Calculated properties

Formula  Space group  System  expt.  Method  Remark  Result
Bi2Sb2Se3Te3  C2/m  -  -  DFT-PBEsol  -  shortest distance between two atoms 2.744 Å
HfMoN2  P-6m2  (11-20)-oriented surface, 5.4 Å film  -  DFT-r2SCAN  -  mean distance to the nearest neighbour 2.102 Å; distance between the film's outermost nuclei 4.406 Å; shortest distance between two atoms 2.007 Å
InAs  -  slab cut parallel to the (110) plane, about 9 Å thick, with N for the outermost As  -  DFT-PBEsol  -  ionization potential 4.84 eV
δ-TiH2  Fm-3m  (110) surface, 7.7 Å film  -  BLYP  -  work function 3.01 eV
TaNbC2  P-6m2  V_C^0 (next to 2 Nb and 3 Ta), 48-atom cell, from the pure elements  -  DFT (LDA)  -  formation energy 1.35 eV
In4As3N  Pm-3m  -  -  DFT-PBEsol  doubtful: the cell and its end members may not have kept one structure  energy of mixing from InN and InAs in the Fm-3m structure 273.3 meV/atom
herzenbergite (SnS)  -  -  band gap 1.09 eV (orthorhombic, 300 K, direct)  DFT (LDA)  -  theoretical widest gap near the Fermi level 0.730 eV; theoretical gap between filled and empty levels 0.730 eV
2H-AlP  -  (10-10)-oriented surface, 6.7 Å film  bulk AlP (zincblende, F-43m): band gap 2.45 eV (298 K, indirect)  DFT-PBE  -  theoretical band gap 1.81 eV
P  -  Ge substituting for P in a sheet, 1 in 32  -  DFT-r2SCAN  -  lattice constant a 3.290 Å; height between the outermost atoms 1.310 Å; mean distance from the doped site to its 3 nearest neighbours 2.321 Å; change in area per atom 1.380 %
TaNbO5  P2/m  -  -  DFT-r2SCAN  -  theoretical widest gap near the Fermi level 2.233 eV; theoretical gap between filled and empty levels 2.233 eV
ScCd3  P63/mmc  -  -  DFT-r2SCAN  -  formation energy -0.25 eV per atom
Sn3SiO8  Cmmm  V_O^0 (next to 3 Sn), 24-atom cell  -  HSE06@PBE  -  theoretical widest gap near the Fermi level 2.065 eV; theoretical gap between filled and empty levels 2.065 eV
InGa5N6  P1  V_Ga^0 (site 2 of 5), 24-atom cell  -  DFT-r2SCAN  -  mean outward shift of the defect site's first shell of neighbours 0.149 Å; largest shift of a host atom 0.197 Å
TiO2-II  -  -  TiO2 (anatase, I41/amd): smallest direct gap 3.5 eV  DFT-HSE06  -  theoretical smallest direct gap 4.193 eV
PdNiSi  P3m1  (11-20)-oriented surface, 5.9 Å film  -  DFT-PBEsol  -  work function 4.78 eV
sinoite (Si2N2O)  -  (110)-oriented surface, 4.7 Å film  -  DFT-PBEsol  -  theoretical band gap 3.36 eV
In3Ga5Se8  -  freestanding sheet  -  r²SCAN+D4  doubtful  hole mass (harmonic mean over directions) 3.734 m_e
Rb2ClBr  P4/mmm  (110) surface, 14.5 Å film  -  PBE0@PBE  -  ionization potential 6.71 eV
Al6P2As3Sb  Cm  (010)-oriented surface, 18.2 Å film  -  DFT-PBE  -  surface energy 0.64 J/m²
RhCo  P-6m2  (11-20) surface, 9.3 Å film  -  DFT-PBE  -  mean distance to the nearest neighbour 2.501 Å; distance between the film's outermost nuclei 7.981 Å; shortest distance between two atoms 2.414 Å
B2 AlRu  Pm-3m  (110)-oriented surface, 4.2 Å film  bulk AlRu (Pm-3m): band gap 0 eV (metallic, no gap)  DFT-PBEsol  -  theoretical band gap 0.00 eV
α-SnO  P4/nmm  sheet, 4 layers  SnO (P4/nmm): electron affinity 3.8 eV (printed film about 4 nm thick, UPS)  DFT-r2SCAN  -  electron affinity 3.90 eV
CaMgO4  P21/c  -  -  DFT-PBE  doubtful: it includes the strain energy of another functional's geometry  formation energy -1.77 eV per atom
Li4CuAg3S4  I-42m  -  -  PET-OMAD-S (machine-learned potential)  -  bulk modulus 63 GPa
SbAsO4  -  F substituting for O (site 3 of 3) in a sheet, 1 in 16  -  HSE06@PBE  doubtful  ionization potential 6.73 eV
InGa2P2As  Cm  (010) surface, 8.0 Å film  -  DFT-r2SCAN  -  surface energy 0.74 J/m²
Nb  Im-3m  Zr_Nb, 1 in 32  -  DFT-PBE  -  substitution energy 0.34 eV
SnC  P63mc  Bi_Sn (site 2 of 2), 1 in 16  -  HSE03  -  theoretical widest gap near the Fermi level 0.575 eV; theoretical gap between filled and empty levels 0.000 eV
hexagonal Laves phase TaCr2  -  (10-10)-oriented surface, 4.2 Å film  -  DFT-PBEsol  doubtful  density of states within about 0.2 eV of the Fermi level 1.589 states/eV per atom
Mg4ZnCdO6  C2/m  -  -  DFT-PBEsol  -  mean distance from Zn to its 6 nearest neighbours 2.160 Å; mean distance from Cd to its 6 nearest neighbours 2.272 Å
Si5C3Ge2  Cm  Ge_i^0, 30-atom cell  -  DFT-PBE  doubtful: the average over energy may be far from the value at the Fermi level itself, and can even change the other way  density of states within about 0.4 eV of the Fermi level 0.169 states/eV per atom
δ-WN  P-6m2  (11-20)-oriented surface, 5.7 Å film  WN (phase not stated): work function 5 eV  DFT-PBE  -  work function 4.43 eV